With PET-MAD-S 1.6 (machine-learned potential), we obtain for Al2PBi (I-42d) a volume of 25.7 Å³/atom. Measurements on ZnO (P63mc) find a volume of 11.80 Å³/atom (diffraction). With DFT-PBEsol, we obtain for tetragonal zinc monoxide (I4/m, #87) a volume of 14.1 Å³/atom. Experimentally, CsYHgSe3 (Cmcm) has a volume of 30.65 Å³/atom (153 K, diffraction). Calculations on orthorhombic CsYHgSe3 (Cmcm, #63) with DFT (r2SCAN) yield a volume of 32.0 Å³/atom. Calculations on CaZnTeO5 (C2/c) with hybrid DFT (HSE06) yield a volume of 13.1 Å³/atom. With DFT-PBEsol, we obtain for monoclinic YScTa2Ir4Sb2P2 (Pm, #6) a volume of 19.1 Å³/atom. With r²SCAN+rVV10, we obtain for hexagonal CrRh2 (P63/mmc, #194) a volume of 12.9 Å³/atom. With DFT-PBEsol, we obtain for monoclinic RbPt2Se2S (C2/m, #12) a volume of 25.5 Å³/atom. Calculations on monoclinic Pb2MgGeSe2S2 (C2, #5) with rSCAN yield a volume of 24.2 Å³/atom. Calculations on orthorhombic PbGe11O16 (C222, #21) with MACE-MPA-0 (machine-learned potential) yield a volume of 14.4 Å³/atom. Experimentally, ZnMoO4 (P-1) has a volume of 14.27 Å³/atom (diffraction). Calculations on ZnMoO4 (P2/c) with DFT (r2SCAN) yield a volume of 10.9 Å³/atom. With vdW-DF3-opt1, we obtain for tetragonal K2HgSnTe4 (I-42m, #121) a volume of 33.0 Å³/atom. Calculations on trigonal Ba2Pt4InSn (P-3m1, #164) with SevenNet-0 (machine-learned potential) yield a volume of 26.0 Å³/atom. Calculations on trigonal CaSn2Te3 (P-3m1, #164) with MACE-MPA-0 (machine-learned potential) yield a volume of 33.3 Å³/atom. Calculations on hexagonal SrPtZn (P-62m, #189) with r²SCAN+SOC yield a volume of 21.8 Å³/atom. Calculations on orthorhombic Ru2AgAu3O10 (Pmm2, #25) with r²SCAN+D3(BJ) yield a volume of 14.5 Å³/atom. Calculations on HfTiPd4 (Cmmm) with DFT (r2SCAN) yield a volume of 16.1 Å³/atom.